First-principles data

According to r2SCAN meta-GGA, CNb2P MAX phase has a high-energy cut-off of the phonon spectrum of 76 meV.
At the r2SCAN with spin–orbit coupling level, conduction electrons in Al2O6Se (Pnnm) shows a maximum PF/τ at 300 K with a Seebeck coefficient of at least 100 μV/K in magnitude of 3.4 ×10¹⁰ W/(m K² s).
At the r2SCAN with spin–orbit coupling level, conduction electrons in BO2Rb (R-3c) shows a maximum S²σ/τ at 300 K of 3.1 ×10¹⁰ W/(m K² s), a maximum S²σ/τ at 600 K of 8.7 ×10¹⁰ W/(m K² s) and a maximum S²σ/τ at 900 K of 16 ×10¹⁰ W/(m K² s).
According to r2SCAN meta-GGA, BeZnSn2As4 (I-4) (remark: signs depend on the cell's orientation) has a piezoelectric stress constant (e14) of -0.08 C m⁻², a piezoelectric stress constant (e15) of 0.02 C m⁻², a piezoelectric stress constant (e31) of 0.01 C m⁻² and a piezoelectric stress constant (e36) of -0.07 C m⁻².
According to HSE06 with spin–orbit coupling, free holes in Sc2Te3 (Fddd) has a Seebeck coefficient at 900 K and a carrier concentration of 1e+18 cm⁻³ of 13 uV/K, a Seebeck coefficient at 900 K and a carrier concentration of 1e+19 cm⁻³ of 99 uV/K and a Seebeck coefficient at 900 K and a carrier concentration of 1e+20 cm⁻³ of 138 uV/K.
According to r2SCAN+rVV10, Cu2BeGeTe4 (I-4) has a vibrational Helmholtz free energy at 50 K of 30 meV atom⁻¹, a vibrational Helmholtz free energy at 100 K of 25 meV atom⁻¹, a vibrational Helmholtz free energy at 200 K of 3 meV atom⁻¹, a vibrational Helmholtz free energy at 298 K of -30 meV atom⁻¹, a vibrational Helmholtz free energy at 600 K of -173 meV atom⁻¹ and a vibrational Helmholtz free energy at 1000 K of -421 meV atom⁻¹.
At the r2SCAN with spin–orbit coupling level, electrons in Ba4Nb2TeO12 (R3m) shows a Seebeck coefficient at 600 K and a carrier concentration of 1e+18 cm⁻³ of -752 uV/K, a Seebeck coefficient at 600 K and a carrier concentration of 1e+19 cm⁻³ of -554 uV/K, a Seebeck coefficient at 600 K and a carrier concentration of 1e+20 cm⁻³ of -360 uV/K and a Seebeck coefficient at 600 K and a carrier concentration of 1e+21 cm⁻³ of -178 uV/K.
According to r2SCAN meta-GGA, Cu3Au-type Ir3Nb (at a temperature of 300 K) has a third-order anharmonic force in classically sampled thermal configurations as a percent of the harmonic force of 12, a four-phonon scattering as a percentage of all scattering of heat-carrying phonons of 23 and a wave-like tunneling share of κL in percent of 0.00.
According to r2SCAN meta-GGA, AlOSc3 (Cmcm) has a ħω_p,a of 4.9 eV, a ħω_p,b of 1.6 eV and a c-axis plasma frequency of 2.5 eV.
At the r2SCAN meta-GGA level, BaO6Sb2 (P-31m) (at a temperature of 600 K) shows a κL of 4.1 W/mK, a lattice thermal conductivity without isotope scattering of 4.1 W/mK, a lattice thermal conductivity at a grain size of 100 nm of 3.4 W/mK, a thermal diffusivity α (lattice only) of 1.7 mm²/s, a constant-volume volumetric heat capacity ρc_v of 2.41 MJ/(m³ K) and a heat-capacity-weighted anharmonic phonon linewidth as a percentage of frequency of 2.1.
At the r2SCAN meta-GGA level, FeSb2 (Pnnm) shows a phonon cut-off frequency ν_max of 272 cm-1, a phonon band center of 157 cm-1, a Debye temperature from the mean phonon frequency of 300 K, a maximum phonon gap width Δω_max of 32 cm-1, a zero-point energy of 29.1 meV atom⁻¹ and a gravimetric heat capacity at constant volume (298 K) of 0.237 kJ/(kg K). Experiment gives it a Debye temperature of 380 K (from temperature dependence of isomer shift, Debye approximation, Mössbauer isomer shift).
At the r2SCAN+rVV10 level, Sr3TaAs3O (Pnma) shows a volume of 27.6 Å³/atom. Experiment gives it a volume of 27.70 Å³/atom (293 K, diffraction).